Simulation summary

HfZrAsP (space group P-6m2, No. 187)
functional: TM
formation energy per atom: -1.35 eV per atom

ZrTa2Ti3Sn3 (space group Amm2, No. 38), on the lattice of Hf2ZrTi3Sn3
functional: r2SCAN
incompressibility: 110 GPa

inverse perovskite Sc3InN, +2.4% biaxial strain in the (111) plane
functional: PBEsol
volume per atom: 17.9 Å^3/atom
lab value: unstrained Sc3InN (Pm-3m): volume 17.60 Å³/atom (diffraction)

La2OIBr (space group C2/m, No. 12)
functional: r2SCAN+D3(BJ)
theoretical bandgap: 0.00 eV